| Crystal | Space group | System | measured | Functional | Formation energy per atom [eV/atom] |
|---|---|---|---|---|---|
| MnMoCl6 | R-3 | - | - | r2SCAN+U+rVV10 | -1.25 |
| ZrSnTe | P4/nmm, #129 | - | - | r2SCAN+rVV10 | -0.82 |
| KYHgSn | F-43m, #216 | - | - | DFT (r2SCAN) | -0.36 |
| SrGaSn | P6<sub>3</sub>/mmc, #194 | - | - | DFT-PBE | -0.55 |
| Ag<sub>2</sub>GeS<sub>3</sub> | Cc, #9 | - | Ag2GeS3 (Cmc21): formation enthalpy -198 kJ/mol (298 K, EMF) | DFT (r2SCAN) | -0.30 |
| GdV<sub>2</sub>Fe<sub>4</sub>Ga<sub>6</sub> | Immm, #71 | - | - | DFT (r2SCAN) | -0.26 |
| LuCu<sub>3</sub>O<sub>4</sub> | Pm-3n, #223 | - | - | DFT (r2SCAN) | -1.58 |
| Sr<sub>2</sub>CdAs<sub>2</sub> | Cmc2<sub>1</sub>, #36 | - | - | DFT-PBE | -0.96 |
| RbHgNiF<sub>6</sub> | F-43m, #216 | - | - | r2SCAN+U | -2.05 |
| ZrOs<sub>2</sub>Si<sub>2</sub> | P4/nmm, #129 | - | - | DFT (r2SCAN) | -0.53 |
| GdInBi | Cmcm, #63 | - | - | DFT (r2SCAN) | -0.66 |
| Mn2CrNbO6 | R3 | - | - | r2SCAN+U | -2.48 |
| NaMg<sub>4</sub>N<sub>3</sub> | R-3m, #166 | - | - | r2SCANh | -0.65 |
| NaY<sub>2</sub>CuSn<sub>2</sub> | P3m1, #156 | - | - | DFT-PBEsol | -0.45 |
| SbTe<sub>2</sub> | C2/m, #12 | - | - | DFT (r2SCAN) | -0.07 |
| C14 YOs<sub>2</sub> | P6<sub>3</sub>/mmc, #194 | - | formation enthalpy -74.4 kJ/mol (powder, direct synthesis calorimetry at 1473 K) | DFT-PBE | -0.30 |
| Mn5Ta2O12 | R-3 | - | - | DFT (r2SCAN) | -2.43 |
| CsMnO<sub>2</sub> | Pnma, #62 | - | - | hybrid DFT (HSE06) | -1.59 |
| NiCrO(PO<sub>4</sub>) | C2/c, #15 | - | - | r2SCAN+U | -2.20 |
| RbMn<sub>2</sub>CuSb<sub>2</sub> | P4/nmm, #129 | - | - | DFT (r2SCAN) | -0.25 |
| BaSnSiS<sub>4</sub> | P2<sub>1</sub>, #4 | - | - | r2SCAN+rVV10 | -1.27 |
| Ag<sub>3</sub>SbTe<sub>3</sub> | Cc, #9 | - | - | r2SCAN+rVV10 | -0.06 |
| Lu<sub>2</sub>HfO<sub>4</sub>S | Cmc2<sub>1</sub>, #36 | - | - | DFT (r2SCAN) | -3.55 |
| SbTeI | C2/m, #12 | - | formation enthalpy -55.9 kJ/mol (at 298 K, by electromotive force measurements) | r2SCANh | -0.27 |
| BaAl<sub>2</sub>S<sub>4</sub> | Ama2, #40 | - | - | DFT (r2SCAN) | -1.72 |
| NaLi2AlH6 | R-3 | - | - | DFT (r2SCAN) | -0.29 |
| Y2CuO2Se2 | P-4m2 | - | - | DFT-PBE | -2.19 |
| MoO<sub>3</sub> | Pm-3m, #221 | NM calculation | MoO3 (orthorhombic, Pnma): formation enthalpy -1.93 eV/atom (298 K) | DFT-PBE | -1.84 |
| MgRuSn<sub>4</sub> | I4/mcm, #140 | - | - | DFT-PBE | -0.19 |
| LaAuO3 | C2/c | - | - | hybrid DFT (HSE06) | -1.87 |
| GdCo<sub>3</sub>Ga<sub>2</sub> | P6/mmm, #191 | - | - | DFT (r2SCAN) | -0.29 |
| MgZn3Te4 | I-42m | - | - | r2SCAN+rVV10 | -0.64 |